Calculated properties

* Co4HfNbSi4 (Cmmm, orthorhombic): r²SCAN+rVV10 average volume per atom 12.7 A^3/atom
* RuAgBi2O6 (R3, rhombohedral): AM05 formation enthalpy -0.91 eV atom⁻¹
* TiWCu2Ge4 (P4mm, tetragonal): TPSS electronic DOS in a window of about ±0.2 eV centered on the Fermi energy 0.319 states/eV per atom
* BaSr4N2Se2 (C2/m, monoclinic): GGA-PBEsol (remark: without LO-TO splitting) ω_max(Γ) 375 cm^-1
* Sn3PbO8 (Pm, monoclinic): r²SCAN average distance between Pb and its 7 nearest neighbours 2.222 Å, average distance between Sn and its 7 nearest neighbours 2.152 Å
* BeZnSeTe (Pmm2, orthorhombic), +3.6% [001] uniaxial strain, lateral dimensions fixed: HSE (remark: doubtful: the step to a band edge, which was taken from another method's bands, may not hold here) calculated electronic band gap 2.27 eV
* B1 ZrC, (110) plane strained biaxially by -3%: MS-PBEl average volume per atom 12.5 A^3/atom; vs expt.: unstrained ZrC (Fm-3m): volume 12.98 Å³/atom (298 K, diffraction)
* MoP2 (Cmc21), -2% biaxial strain in the (100) plane: GGA-PBEsol average volume per atom 14.0 A^3/atom
* CdBeSSe (P3m1, trigonal): GGA-PBEsol (remark: doubtful) ⟨ε∞⟩ 6.550, directionally averaged long-wavelength refractive index 2.559
* Rb2SnCl6 (P-3m1, trigonal): GW (G0W0 from HSE06) calculated smallest valence-to-conduction band gap at the same k-point 5.676 eV; vs expt.: Rb2SnCl6 (Fm-3m): optical gap 4.42 eV (powder, diffuse reflectance)
* LaCoPtAs2 (I-4m2, tetragonal): r²SCAN (remark: doubtful) largest normal-mode wavenumber at the simulation cell's Brillouin-zone center 230.4 cm^-1
* TaNb3CN (Imm2, orthorhombic): r²SCAN (remark: doubtful) λe-ph 1.599, average distance an electron travels between collisions at room temperature 0.929 nm
* Sc6In2O (Fm-3m, cubic): TM (remark: doubtful: it includes the strain energy of another functional's geometry) formation enthalpy -0.99 eV atom⁻¹
* Ti4W (R-3m, rhombohedral): r²SCAN average volume per atom 16.7 A^3/atom
* Sc2CrMn2Fe (C2/m, monoclinic): r²SCAN (remark: doubtful) net spin moment 0.57 μB per atom
* Cs2ZnGeTe4 (I-42m, tetragonal), lattice parameters set to Cs2ZnSnTe4 values: r²SCAN lowest zone-center optical phonon frequency (negative if imaginary) 35.81 cm^-1
* BaPtInSn2 (Imm2, orthorhombic), (001) plane strained biaxially by +1.6%: HSE electronic DOS in a window of about ±0.2 eV centered on the Fermi energy 0.350 states/eV per atom, strain energy 3.375 meV per atom, average in-plane stress (σxx + σyy)/2 (tensile > 0) 1.314 GPa
* MgCuP (P-62m, hexagonal): PET-OMAD-S (machine-learned potential) (remark: without LO-TO splitting) ω_max(Γ) 359 cm^-1
* W2MoSi (P42/mmc, tetragonal), lattice parameters set to V2MoSi values: GGA-PBEsol electronic DOS in a window of about ±0.2 eV centered on the Fermi energy 0.400 states/eV per atom
* Al8P4As3Sb (P3m1, trigonal), uniaxial [11-20] strain of -2.25%: r²SCAN+SOC calculated electronic band gap 0.23 eV
* TiNbMoCu (F-43m, cubic), +1% (001) biaxial strain, out-of-plane dimension fixed: r²SCAN avg. NN distance rNN 2.740 Å, minimum first-shell distance around Nb 2.740 Å, longest Nb–X distance (X = first-shell neighbor) 2.740 Å
* NiZrF6 (Fm-3m, cubic), (001) plane strained biaxially by -1.5%: PBEsol+DMFT largest local d moment surviving at long times in the paramagnet 1.927 μB, largest instantaneous d-shell magnetic moment 1.946 μB
* K2Pd2PtTe4 (C2/m, monoclinic): GGA-PBEsol bulk elastic modulus 18 GPa
* ZrCuIn2 (P4/mmm, tetragonal): GGA-PBEsol average volume per atom 18.9 A^3/atom